Simulation summary

* intermetallic Lu6CoRhNi4 (I4/mmm): r2SCAN energy of formation -0.49 eV per atom
* Tl2CdZnF6 (P4/mmm), at 2 GPa: MS2 calculated band gap 3.64 eV
* Sb4O2S2TeSe (Cm), ε_[010] = +1%, uniaxial: HSE06+D3(BJ) calculated smallest direct gap 1.327 eV
* Ti2V2C3 (I4/mmm): PET-OMat-S (machine-learned potential) energy of formation -0.65 eV per atom
* VTi2Se6 (vanadium titanium selenide) (R-3), lattice fixed to that of SnTi2Se6: HSE06+D3(BJ) calculated band gap 0.00 eV
* Ca3SeC3 (Cmmm), +1% uniaxial strain along [010]: r2SCAN lowest optical phonon at the zone centre (negative if imaginary) 60.89 cm⁻¹
* Sc2B (scandium boride) (P-3m1): optPBE-vdW (remark: without LO-TO splitting) top optical phonon 479 cm⁻¹
* LuHfTaO6 (lutetium hafnium tantalum oxide) (P4_2nm): TM calculated band gap 3.61 eV
* Ba2AgAs (barium silver arsenide) (Fm-3m): MACE-MPA-0 (machine-learned potential) bulk modulus 26 GPa
* titanium(III) oxide (Immm): r2SCAN energy of formation -3.17 eV per atom [lab value: Ti2O3 (R-3c): formation enthalpy -1521 kJ/mol (298 K, Kubaschewski thermochemical tables)]
* niobium monosulfide (Cmcm): CHGNet 0.3.0 (machine-learned potential) volume 15.8 Å³ per atom [lab value: NbS (P-6m2): volume 15.55 Å³/atom (diffraction)]
* MoPt2-type VPt2: HSE06 energy of formation -0.64 eV per atom [lab value: formation enthalpy -111.6 kJ/mol, or -0.3856 eV/atom (direct synthesis calorimetry at 1473 K)]
* intermetallic Na2Rh (Fm-3m), P = 3 GPa: r2SCAN+SOC net moment 0.01 μB per atom
* VPbO2 (R-3m), -2% uniaxial strain along [11-20]: r2SCAN (remark: doubtful: the cells may be in different spin or electronic states, so their differences needn't come from the stated change) density of states within about 0.2 eV of the Fermi level 0.429 states/eV per atom, mean Fermi velocity 3.743 10⁵ m/s, spin polarisation near the Fermi level 82.29 %, energy relative to the unstrained cell -15.28 meV/atom, uniaxial stress, positive in tension -1.357 GPa
* intermetallic TiCu3 (I4/mmm), lattice fixed to that of TiAl3: HSE06 calculated band gap 0.00 eV
* LaSc2F3At6 (Cm): r2SCAN+D3(BJ) volume 29.0 Å³ per atom